Calculated properties

tetragonal Ca1 La1 O2 (P4/nmm)
functional: r2SCAN
density: 5.60 g/cm³
energy above competing phases: 40 meV/atom
cohesive energy: 6.03 eV/atom
states at Fermi level: 0.23 per eV per atom

MgZn3Al4O10 (Pmc21), no spin
functional: r2SCAN
volume: 10 Å³ per atom

trigonal B4 Mo1 O3 Sc4 (P-3m1)
functional: r2SCAN
formation energy: -1.9 eV per atom

triclinic Bi2 Cu1 In1 O6 (P-1)
functional: r2SCAN+rVV10
volume: 13 Å³ per atom

ZrOSe (P4/nmm)
functional: r2SCAN+rVV10
magnetic moment: 0.0 μB per atom

orthorhombic P2 Ru1 Zr1 (Pmn21)
functional: r2SCAN+rVV10
formation energy: -0.9 eV per atom

Li4BaAl2P4 (Immm)
functional: r2SCAN
volume: 18 Å³ per atom

monoclinic Cu2 Ni1 S5 W1 (P21/m)
functional: r2SCAN+rVV10
formation energy: -0.5 eV per atom

ErFe4Ge2 (P42/mnm), no spin
functional: r2SCAN
volume: 13 Å³ per atom

orthorhombic C1 N2 Si1 (Pmn21)
functional: HSE06
calculated band gap: 2.7 eV

monoclinic F3 Fe1 (C2)
functional: r2SCAN+U
volume: 13 Å³ per atom
experiment: F3 Fe1 (R-3c): volume = 12.98 Å³/atom (diffraction)

rhombohedral Hf1 Mn1 Zn2 (R-3m)
functional: r2SCAN
largest atomic moment: 3.96 μB
magnetisation: 0.42 T
size of the spin polarisation at Fermi level: 46 %
lead of parallel spins over the best other order: -41 meV per magnetic atom

orthorhombic B4 Mn2 Ta1(112) surface (Immm)
functional: r2SCAN
work function: 4.7 eV

triclinic H1 Li3 Mo1 O5 (P-1)
functional: HSE06
calculated band gap: 4.5 eV

orthorhombic Nb1 O5 Ti2 (Pmn21), no spin
functional: r2SCAN+U
formation energy: -3.0 eV per atom

tetragonal Al1 Ge1 Mn2 (I4/mmm)
functional: r2SCAN
calculated band gap: 0.0 eV

monoclinic Fe6 Ga1 In7 O21 (Pm)
functional: r2SCAN+U
shear modulus: 76 GPa
Young's modulus: 200 GPa

CaGeO3 perovskite (Pnma)
functional: DD-r2SCANH with spin-orbit coupling
calculated band gap: 5.0 eV

triclinic C1 In4 (P-1)
functional: r2SCAN
volume: 23 Å³ per atom

monoclinic Bi1 O5 Sc1 Sn1 (P21/c)
functional: PET-MAD, harmonic, on a structure that the potential relaxed and DFT didn't
lowest optical phonon at Γ (negative if imaginary) by a learned potential: 65 cm⁻¹
highest phonon at Γ without the LO shift by a learned potential: 692 cm⁻¹
lowest phonon among the waves that double the cell (negative if imaginary) by a learned potential: 44 cm⁻¹
most imaginary phonon (negative, or 0 if there is none) by a learned potential: 0 cm⁻¹
top of the phonon spectrum by a learned potential: 720 cm⁻¹
mean phonon frequency by a learned potential: 331 cm⁻¹

hexagonal Fe1 Na2 O7 Sc3 (P63/mmc)
functional: r2SCAN+U
calculated band gap: 2.2 eV

trigonal I3 K2 Na4 P1 (P-3m1)
functional: r2SCAN
formation energy: -1.1 eV per atom

orthorhombic ordered Sc0.2In0.8N (Cmc21)
functional: r2SCAN
volume: 15 Å³ per atom

monoclinic Co1 Mg1 S2 (P21/m)
functional: r2SCAN+rVV10
formation energy: -1.0 eV per atom